Calculated properties

Q: What does DFT-PBE give for Ca$_2$PF [R$\bar{3}$m]?
A: The computed band gap is 1.18 eV.

Task: estimate the rev-vdW-DF2 result for ScB3N4 [C2/m].
Answer: mean distance from the Sc site to its 3 nearest neighbours 2.165 Å

Q: What does PBE+D3 give for cubic mercury(II) telluride [F$\bar{4}$3m]?
A: The computed band gap is 0.00 eV.
When it is measured, the band gap is 0 eV (a semimetal, at an unstated temperature).

Task: estimate the SevenNet-0 (machine-learned potential) result for ordered InP$_{0.2}$As$_{0.8}$ [I$\bar{4}$] ((001)-plane biaxial strain: +2%).
Answer: lowest optical phonon at the zone centre (negative if imaginary) 58.15 cm⁻¹